Computed values

compound	symmetry	system	method	remark	result	experiment
FeNiB2	No. 31	-	PBEsol	doubtful: it includes the strain energy of another functional's geometry	E_form -0.41 eV per atom	-
L10 IrV	P4/mmm	(110) surface, 7.7 Å film	r2SCAN	doubtful: it includes the strain energy of another functional's geometry	surface energy per unit area 3.26 J m⁻²	-
bcc K (001) surface	-	15.6 Å film	r2SCAN	doubtful	average nearest-neighbour interatomic distance 4.615 angstrom; film thickness t from the outermost nuclear positions 13.28 angstrom; shortest interatomic contact 4.590 angstrom	-
wurtzite MgO (10-10) surface	-	17.2 Å film	PBEsol	-	electron affinity χ 2.57 eV	MgO (rocksalt, Fm-3m): electron affinity 0.85 eV (300 K)
Sc2AgGeN4	No. 187	indium substituting for scandium (In_Sc), 1 in 8	PBEsol	-	a-axis length 3.595 angstrom; length of lattice vector c 9.200 angstrom; mean dopant-site bond length (CN = 5) 2.226 angstrom; change in average atomic volume 0.867 %	-
EuPtAl2Ga	No. 42	-	PBEsol	-	net magnetization 1.36 μB/atom	-
Ca3MgF8	No. 221	-	LDA	-	calculated energy gap 6.25 eV	-
CdSb (001) surface	No. 61	4.3 Å film	HSE06	-	electron affinity χ 3.36 eV	-
Ga2AlAs2P	No. 119	-	PBE	-	a-axis length 4.003 angstrom; length of lattice vector c 16.98 angstrom	-
Cr2C (10-10) surface	No. 164	7.3 Å film	PBE	doubtful: it includes the strain energy of another functional's geometry	surface energy per unit area 3.05 J m⁻²	-
Ba2TiSnO6	No. 225	indium substituting for tin (In_Sn), 1 in 4	PET-MAD-S 1.6+D3(BJ) (machine-learned potential)	-	substitution energy 1.53 eV	-
phenacite-type Ge3N4 (0001) surface	-	4.7 Å film	PBE	-	electron affinity χ 5.78 eV	-
YInTeSe	No. 160	-	PBEsol	doubtful: the gap is so narrow that the bands may be crossed or inverted	calculated energy gap 0.02 eV	-
CsRbO6Cl2	R3m	Se substituting for Cl (site 2 of 2), 1 in 6	MACE-MPA-0+D3(BJ) (machine-learned potential)	-	substitution energy -1.86 eV	-
LaYO2I2	No. 74	sheet, 2 layers	r2SCAN+D3(BJ)	-	ionization potential (IP) 6.69 eV	-
ordered In0.5Ga0.5P	No. 6	neutral antisite gallium on the indium sublattice (Ga_In) (site 1 of 3), 24-atom cell, from the pure elements	MACE-MPA-0 (machine-learned potential)	-	E_form -0.33 eV	-
TaCo2	Fd-3m	Au substituting for Co, 1 in 16	MACE-MPA-0 (machine-learned potential)	-	substitution energy 1.18 eV	-
Zn3SO2 (110) surface	No. 36	10.4 Å film	PBE0@PBE	-	calculated minimum direct band gap 3.836 eV	-
Bi2S2ICl	No. 31	-	PBE+D3(BJ)	-	V/N 27.5 Å3/atom	-
NaLi5Sb2	P3m1	-	PBEsol	-	mass density 2.981 g cm⁻³; average nearest-neighbour interatomic distance 2.763 angstrom; a-axis length 4.725 angstrom; length of lattice vector c 8.676 angstrom; mean separation ⟨d⟩ between sodium and its 9 closest neighbors 3.113 angstrom; mean separation ⟨d⟩ between lithium and its 9 closest neighbors 2.985 angstrom	-
Nb2W3	Fmmm	(010) surface, 4.5 Å film	PBEsol	-	surface energy per unit area 3.07 J m⁻²	-
HfZrGe2O8	No. 82	neutral germanium vacancy (V_Ge) (site 2 of 2), 24-atom cell	r2SCAN	-	cell spin magnetic moment 4 Bohr magnetons; largest local spin magnetic moment μ_spin 0.757 Bohr magnetons	-
CrPtTe2 (10-10) surface	No. 164	10.9 Å film	PBE	doubtful: it includes the strain energy of another functional's geometry	surface energy per unit area 0.15 J m⁻²	-
ZnO (110) surface	No. 216	9.8 Å film	MACE-MPA-0+D3(BJ) (machine-learned potential)	-	surface energy per unit area 1.26 J m⁻²	-
rutile HfO2	P42/mnm	(001) surface, 6.4 Å film	HSE06@PBE	-	electron affinity χ 1.90 eV	HfO2 (phase not stated): electron affinity 2.5 eV
AlNbO4 (010) surface	No. 65	9.7 Å film	PBEsol	-	electron affinity χ 5.60 eV	-
PbTiTe3	No. 160	-	PBE	doubtful: it includes the strain energy of another functional's geometry	E_form -0.56 eV per atom	-
rhombohedral Ni3C	-	manganese substituting for nickel (Mn_Ni), 1 in 24	PBEsol	-	a-axis length 4.532 angstrom; length of lattice vector c 12.83 angstrom; mean dopant-site bond length (CN = 2) 1.873 angstrom; change in average atomic volume 0.354 %	-
CsHg2	No. 227	barium substituting for cesium (Ba_Cs), 1 in 8	r2SCAN	doubtful	substitution energy -0.42 eV	-
Zr3Au4Pb2	P-62m	-	PBEsol	-	mass density 13.63 g cm⁻³; average nearest-neighbour interatomic distance 2.834 angstrom; a-axis length 7.997 angstrom; length of lattice vector c 3.246 angstrom; mean separation ⟨d⟩ between gold and its 6 closest neighbors 2.898 angstrom	-
Mo	No. 229	-	PBE	-	V/N 15.8 Å3/atom	volume 15.59 Å³/atom (diffraction)
Sn2Si3C4Ge	P3m1	(11-20) surface, 6.9 Å film	PBE	-	ionization potential (IP) 4.39 eV	-